DFT results

In the lab, Al2Cu (I4/mcm) shows a formation enthalpy of -9.75 kcal/mol (298 K). When theta-Al₂Cu is calculated with DFT-PBEsol, the formation energy per atom is -0.18 eV per atom.
We ran MACE-MPA-0 (machine-learned potential) on ScAlO3 [R-3] and found that its formation energy per atom is -3.37 eV per atom.
We ran DFT-PBEsol on Ti₂Zn₅Rh [#139] and found that its formation energy per atom is -0.26 eV per atom.
When Ga₄AlB₃N₄As₄ [#156] is calculated with PET-OMat-S (machine-learned potential), the formation energy per atom is -0.20 eV per atom.
We ran DFT (LDA) on WMoO6 [Amm2] (remark: doubtful: it includes the strain energy of another functional's geometry) and found that its formation energy per atom is -2.32 eV per atom.
We ran DFT-PBE on Ti₃IrSi₄ [#6] (remark: doubtful: it includes the strain energy of another functional's geometry) and found that its formation energy per atom is -0.64 eV per atom.
When IrNiSi₂ [#31] is calculated with PET-OMat-S (machine-learned potential), the formation energy per atom is -0.60 eV per atom.
When Si2C3 [C2/m] is calculated with DFT (LDA) (remark: doubtful: it includes the strain energy of another functional's geometry), the formation energy per atom is 0.57 eV per atom.
When In4Ga2P3As3 [Cm] is calculated with DFT-PBE, the formation energy per atom is -0.25 eV per atom.
We ran PET-MAD-S 1.6+D3(BJ) (machine-learned potential) on Cs₂Ga₂Cl₃F₃ [#160] and found that its formation energy per atom is -2.22 eV per atom.
We ran LAK on In6AsSb5 [Cm] (remark: doubtful: it includes the strain energy of another functional's geometry) and found that its formation energy per atom is -0.32 eV per atom.
When LiSbSeS [#6] is calculated with PW91, the formation energy per atom is -0.65 eV per atom.
When SrSnPb₂ [#123] is calculated with WC, the formation energy per atom is -0.46 eV per atom.
When Tl₂NiSnTe₄ [#121] is calculated with PET-OMat-S (machine-learned potential) (remark: doubtful: it relaxed to a cell whose proportions differ from the given one's by over 8%), the formation energy per atom is -0.15 eV per atom.
When GaP3O9 [Cc] is calculated with DFT (LDA) (remark: doubtful: it includes the strain energy of another functional's geometry), the formation energy per atom is -2.36 eV per atom.
We ran DFT-PBE on Zn5S3Se2 [Cm] and found that its formation energy per atom is -0.77 eV per atom.
When a two-dimensional crystal of Ga₄SeS₃ [#8] (1L) is calculated with rev-vdW-DF2 (remark: doubtful: it includes the strain energy of another functional's geometry), the formation energy per atom is -0.64 eV per atom.
We ran vdW-DF-cx on Na₅InS₄ [#11] and found that its formation energy per atom is -1.22 eV per atom.
We ran WC on rhombohedral K₂Sn₂O₃ (remark: doubtful: it includes the strain energy of another functional's geometry) and found that its formation energy per atom is -1.44 eV per atom.
When a two-dimensional crystal of Zr₂SSe₃ [#8] (1L) is calculated with MACE-MPA-0+D3(BJ) (machine-learned potential), the formation energy per atom is -1.32 eV per atom.
Experimentally, Bi2Se3 (R-3m) has a formation enthalpy of -139.6 kJ/mol (powder, 298 K, EMF of concentration cells). When guanajuatite (Bi₂Se₃) is calculated with vdW-DF2 (remark: doubtful: it includes the strain energy of another functional's geometry), the formation energy per atom is -0.32 eV per atom.
We ran MACE-MPA-0 (machine-learned potential) on Na₄Mg₄Sb₃P [#8] and found that its formation energy per atom is -0.36 eV per atom.
We ran revPBE on Fe2As [P-62m] (remark: doubtful: it includes the strain energy of another functional's geometry) and found that its formation energy per atom is -0.02 eV per atom.
We ran revTPSS on WMoS₂Se₂ [#6] (remark: doubtful: it includes the strain energy of another functional's geometry) and found that its formation energy per atom is -0.75 eV per atom.